Task: estimate the HSE06 result for LaSb$_5$O$_{12}$ in R-3m, No. 166.
Answer: calculated widest gap in the density of states around E$_F$ 4.773 eV and calculated highest occupied to lowest unoccupied eigenvalue gap 4.773 eV

Q: What does vdW-DF give for MgZnO$_2$ in I-42d, No. 122 (biaxially strained by +0.75% in the (001) plane)?
A: The calculated widest gap in the density of states around E$_F$ is 2.369 eV and the calculated highest occupied to lowest unoccupied eigenvalue gap is 2.369 eV.
Measurements on MgZnO2 (alloy, P63mc) find a band gap of 4.5 eV (film).

Q: What does HSE06 give for Pt substituting for In in rock-salt InN in Fm-3m (1 in 16) (remark: doubtful: a missing or small moment may come from starting with too little spin, or none)?
A: The calculated widest gap in the density of states around E$_F$ is 0.689 eV and the calculated highest occupied to lowest unoccupied eigenvalue gap is 0.000 eV.
Experiment gives undoped InN (P63mc) a band gap of 0.68 eV (300 K, direct).

Task: estimate the r²SCAN result for a P-for-N substitution (site 2 of 3) in Ga$_2$AlN$_3$ in Cc, No. 9 (1 of 24 replaced).
Answer: calculated widest gap in the density of states around E$_F$ 2.647 eV and calculated highest occupied to lowest unoccupied eigenvalue gap 2.647 eV
Experiment gives Ga2AlN3 (alloy, P63mc) a band gap of 4.09 eV (film, photoluminescence peak).